Computed values

B20 RuGe (No. 198) | HSE | lattice thermal conductivity in its best direction at 300 K by the Boltzmann equation in HSE06 11.69 W/(m K) | rise in the lattice thermal conductivity in HSE06 at 300 K with one isotope of each element 6.2 %
InSbTe3 (R3m), temperature: 300 | HSE06+D3 (remark: without scattering by electrons) | lattice thermal conductivity in its best direction at 300 K by the Boltzmann equation in HSE06 1.34 W/(m K) | mean lattice thermal conductivity with one isotope of each element at 300 K by the Boltzmann equation in HSE06 1.07 W/(m K) | lattice thermal conductivity along a at 300 K by the Boltzmann equation in HSE06 1.34 W/(m K) | lattice thermal conductivity along b at 300 K by the Boltzmann equation in HSE06 1.34 W/(m K) | lattice thermal conductivity along c at 300 K by the Boltzmann equation in HSE06 0.53 W/(m K)
AgZn2AlS4 (No. 121) | HSE | lattice thermal conductivity in its best direction at 300 K by the Boltzmann equation in HSE06 5.61 W/(m K)
yttrium pyrogermanate (Y2Ge2O7) (No. 96), temperature: 300 | HSE | lattice thermal conductivity in its best direction at 300 K by the Boltzmann equation in HSE06 5.01 W/(m K) | mean lattice thermal conductivity with one isotope of each element at 300 K by the Boltzmann equation in HSE06 4.69 W/(m K) | share of the heat-carrying phonons' scattering that is by four-phonon collisions at 300 K by the Boltzmann equation in HSE06 7.0 % | free path beyond which half of the heat is carried at 300 K by the Boltzmann equation in HSE06 40.7 nm | lattice thermal conductivity along a at 300 K by the Boltzmann equation in HSE06 4.49 W/(m K) | lattice thermal conductivity along b at 300 K by the Boltzmann equation in HSE06 4.49 W/(m K)
copper magnesium tin sulfide (Cu2MgSnS4) (No. 121) | HSE | lattice thermal conductivity in its best direction at 300 K by the Boltzmann equation in HSE06 5.61 W/(m K)
In2HfO5 (No. 62), temperature: 300 | HSE | lattice thermal conductivity in its best direction at 300 K by the Boltzmann equation in HSE06 2.90 W/(m K) | mean lattice thermal conductivity with one isotope of each element at 300 K by the Boltzmann equation in HSE06 2.55 W/(m K) | share of the heat-carrying phonons' scattering that is by four-phonon collisions at 300 K by the Boltzmann equation in HSE06 8.4 % | free path beyond which half of the heat is carried at 300 K by the Boltzmann equation in HSE06 15.4 nm | lattice thermal conductivity along a at 300 K by the Boltzmann equation in HSE06 2.90 W/(m K) | lattice thermal conductivity along b at 300 K by the Boltzmann equation in HSE06 2.70 W/(m K)
MgHfO3 (R3c) | HSE | lattice thermal conductivity in its best direction at 300 K by the Boltzmann equation in HSE06 13.19 W/(m K)
zinc-blende aluminum antimonide, temperature: 300 | HSE | lattice thermal conductivity in its best direction at 300 K by the Boltzmann equation in HSE06 60.61 W/(m K) | mean lattice thermal conductivity with one isotope of each element at 300 K by the Boltzmann equation in HSE06 63.87 W/(m K) | share of the heat-carrying phonons' scattering that is by four-phonon collisions at 300 K by the Boltzmann equation in HSE06 22.7 % | free path beyond which half of the heat is carried at 300 K by the Boltzmann equation in HSE06 340.2 nm | lattice thermal conductivity along a at 300 K by the Boltzmann equation in HSE06 60.61 W/(m K) | lattice thermal conductivity along b at 300 K by the Boltzmann equation in HSE06 60.61 W/(m K) [expt.: thermal conductivity = 0.6 W/(cm K) (298 K, lattice part)]
Mg2InSbN4 (No. 31) | HSE | lattice thermal conductivity in its best direction at 300 K by the Boltzmann equation in HSE06 62.71 W/(m K)
MgZn2S3 (Cmc21) | HSE | lattice thermal conductivity in its best direction at 300 K by the Boltzmann equation in HSE06 16.73 W/(m K)
chalcopyrite copper gallium telluride (No. 122), temperature: 300 | HSE06+D3 | lattice thermal conductivity in its best direction at 300 K by the Boltzmann equation in HSE06 14.55 W/(m K) | mean lattice thermal conductivity with one isotope of each element at 300 K by the Boltzmann equation in HSE06 14.20 W/(m K) | share of the heat-carrying phonons' scattering that is by four-phonon collisions at 300 K by the Boltzmann equation in HSE06 17.6 % | free path beyond which half of the heat is carried at 300 K by the Boltzmann equation in HSE06 323.7 nm | lattice thermal conductivity along a at 300 K by the Boltzmann equation in HSE06 13.63 W/(m K) | lattice thermal conductivity along b at 300 K by the Boltzmann equation in HSE06 13.63 W/(m K) [expt.: thermal conductivity = 6.7 W/(m K) (300 K, less the electrons' part, lattice part)]
copper tantalum telluride (Cu3TaTe4) (No. 215) | HSE | lattice thermal conductivity in its best direction at 300 K by the Boltzmann equation in HSE06 4.01 W/(m K)
Fe2GeO4 (Fd-3m), temperature: 300, grain: 1 | HSE (remark: without scattering by spins, k-mesh untested) | lattice thermal conductivity in its best direction at 300 K by the Boltzmann equation in HSE06 11.88 W/(m K) | mean lattice thermal conductivity with one isotope of each element at 300 K by the Boltzmann equation in HSE06 11.59 W/(m K) | lattice thermal conductivity along a at 300 K by the Boltzmann equation in HSE06 11.88 W/(m K) | lattice thermal conductivity along b at 300 K by the Boltzmann equation in HSE06 11.88 W/(m K) | lattice thermal conductivity along c at 300 K by the Boltzmann equation in HSE06 10.76 W/(m K)
stannite Cu2CdSnS4 (I-42m) | HSE | lattice thermal conductivity in its best direction at 300 K by the Boltzmann equation in HSE06 6.75 W/(m K)
CuIn2PSe2 (No. 119) | HSE | lattice thermal conductivity in its best direction at 300 K by the Boltzmann equation in HSE06 8.82 W/(m K)
ordered Cd0.8Zn0.2Te (No. 160) | HSE | lattice thermal conductivity in its best direction at 300 K by the Boltzmann equation in HSE06 4.66 W/(m K)